First-principles data

Crystal	Space group	System	observed	Method	Remark	Result
Si2GeN4	P21/m	-2.4% biaxial strain in the (100) plane	-	DFT (PBEsol)	-	atomic volume 10.7 Å³ per atom
MgSnF4	Pmn21	-	-	DFT (LDA)	-	electron effective mass m* 1.22 m0
cubic perovskite BaTiO3	-	under +5.4% shear between [001] and [110]	unstrained BaTiO3 (Pm-3m): band gap = 3.41 eV (thermal gap from high-temperature equilibrium conductivity (above 600 C), conductivity minimum vs PO2)	MS2	-	calculated Eg^dir 1.985 eV
body-centered cubic Mo	-	pressure: 10 GPa	-	TPSS	-	near-Fermi-level density of states (DOS, window half-width ≈ 0.2 eV) 0.607 states/eV per atom; average band velocity magnitude at EF 8.228 10⁵ m/s
Li3Ga	Fm-3m	+1% uniaxial strain along [111], other dimensions held	-	DFT (PBE)	-	near-Fermi-level density of states (DOS, window half-width ≈ 0.2 eV) 0.403 states/eV per atom; average band velocity magnitude at EF 8.038 10⁵ m/s; strain energy per atom 0.311 meV atom⁻¹; uniaxial stress σ (positive in tension) 0.606 GPa
HfAl	Pmma	-	HfAl (Cmcm): density = 9.042 g/cm³ (X-ray)	DFT (PBEsol)	-	density ρ 9.308 g cm⁻³; mean nearest-neighbor separation 2.900 Å
CoAuCu2Sn4	P3m1	-	-	DFT (r2SCAN)	-	near-Fermi-level density of states (DOS, window half-width ≈ 0.2 eV) 0.378 states/eV per atom
InBSi	P63/mmc	-	-	PET-OMAD-S (machine-learned potential)	-	lowest zone-center optical phonon frequency (negative if imaginary) -47.38 1/cm
Ni3Si	Pm-3m	+2.4% biaxial strain parallel to (111)	-	GFN1-xTB (tight binding)	-	strain energy per atom 4.275 meV atom⁻¹; mean in-plane stress (negative in compression) 1.528 GPa
rutile VO2	P42/mnm	+1% biaxial strain parallel to (001)	-	DFT (PBE)	doubtful	near-Fermi-level density of states (DOS, window half-width ≈ 0.2 eV) 0.824 states/eV per atom
TaTiRu2	P4/mmm	+1.5% biaxial strain in the (100) plane	-	DFT (LDA)	-	near-Fermi-level density of states (DOS, window half-width ≈ 0.2 eV) 0.793 states/eV per atom; strain energy per atom 8.127 meV atom⁻¹; mean in-plane stress (negative in compression) 5.848 GPa
InTe	C2/m	+1.5% biaxial strain parallel to (001), zero out-of-plane strain	-	PBE+D3(BJ)	-	strain energy per atom 4.296 meV atom⁻¹; mean in-plane stress (negative in compression) 1.463 GPa
IrCu	Pm-3m	-	-	SevenNet-l3i5 (machine-learned potential)	-	bulk modulus B 222 GPa
WMo3S4Te4	Pm	+1.5% biaxial strain parallel to (001)	-	rev-vdW-DF2	-	maximum first-shell Mo–neighbour separation r_max 2.744 Å; out-of-plane strain ε⊥ for the (001) orientation -0.699 %
ZrSSe	-	sheet	-	rSCAN	doubtful	ionisation energy 6.24 eV
GaSiTaO6	P42nm	pressure: 7.5 GPa	-	DFT (PBE)	-	calculated Eg^dir 2.421 eV
MgCdSTe	P3m1	+2% biaxial strain parallel to (0001)	-	DFT (PBE)	-	calculated Eg^dir 0.672 eV
Sc2InAlN4	P2/m	-	-	MACE-MPA-0+D3(BJ) (machine-learned potential)	-	atomic volume 10.8 Å³ per atom
Zr2TiPtSi4	Pm	+2% biaxial strain parallel to (001), zero out-of-plane strain	-	SCAN	-	near-Fermi-level density of states (DOS, window half-width ≈ 0.2 eV) 0.475 states/eV per atom
zinc-blende AlAs	-	-	highest zone-centre phonon = 363 cm⁻¹ (zinc blende, Raman)	optB88-vdW	without LO-TO splitting	highest optical phonon frequency at Γ 346 1/cm
GeSSe	P3m1	-	-	PBE+D3(BJ)	-	E_f -0.23 eV/atom
Sr6SnPbO2	Fm-3m	at the lattice parameters of Ca6SnPbO2	-	DFT (PBE)	-	modulus of rigidity (Hill average) 56.92 GPa; E_VRH 142.4 GPa; elastic tensor component C11 179.5 GPa; elastic tensor component C12 53.05 GPa; elastic tensor component C44 53.06 GPa; Poisson's ratio (Hill) 0.251
Ga5As4Sb	R3m	-2% biaxial strain in the (10-10) plane	-	DFT (PBE)	-	atomic volume 24.3 Å³ per atom
AlF3	Pm-3m	-1.5% uniaxial strain along [001]	unstrained AlF3 (R-3c): band gap = 11.0 eV (approximate value)	GW (G0W0 from LDA)	-	calculated energy gap 12.53 eV